DFT results

At the PBE+D3(BJ) level, ZrMoS4 (space group P-6m2) shows a volume of 19.3 Å³/atom. At the DFT (LDA) level, CaMn2Ge2 (space group I4/mmm) shows a volume of 16.1 Å³/atom. Experimentally, CaMn2Ge2 (I4/mmm) has a volume of 18.92 Å³/atom (diffraction). According to DFT (r2SCAN), LaHgAl3 (space group I4mm) has a volume of 21.8 Å³/atom. According to optB88-vdW, zinc-blende FeN (space group F-43m) has a volume of 9.5 Å³/atom. Experiment gives it a volume of 9.99 Å³/atom (diffraction). According to DFT (r2SCAN), InSc3N4 (space group Pmm2) has a volume of 13.7 Å³/atom. According to DFT (r2SCAN), Ag3As (space group Pmm2) (+1% biaxial strain in the (001) plane) has a volume of 18.0 Å³/atom. According to DFT-PBEsol, IrAgCu2 (space group Pmm2) has a volume of 13.6 Å³/atom. According to DFT-PBE, Ta2Nb2TiMoN6 (space group P-6) has a volume of 11.3 Å³/atom. According to DFT-PBE, In4AsPSb2 (space group Pm) (+2% uniaxial strain along [100]) has a volume of 32.2 Å³/atom. At the CHGNet 0.3.0 (machine-learned potential) level, MgMnO3 (space group Pm-3m) shows a volume of 10.4 Å³/atom. According to DFT (LDA), CoPd3Ni2 (space group C2/m) has a volume of 12.4 Å³/atom. At the PBE+U level, Ca3Fe2MnO8 (space group P21) shows a volume of 12.0 Å³/atom. According to vdW-DF-cx, MgZnTe2 (space group R3m) has a volume of 31.9 Å³/atom. According to GFN1-xTB (tight binding), SnSi4Ge5 (space group I-4) (+0.8% uniaxial strain along [001]) has a volume of 23.9 Å³/atom. At the MACE-MPA-0 (machine-learned potential) level, Ni5Al3 (space group Cmmm) shows a volume of 11.7 Å³/atom. According to PET-OMAD-S (machine-learned potential), AlVC2 (space group P3m1) (+2% biaxial strain in the (0001) plane) has a volume of 10.7 Å³/atom.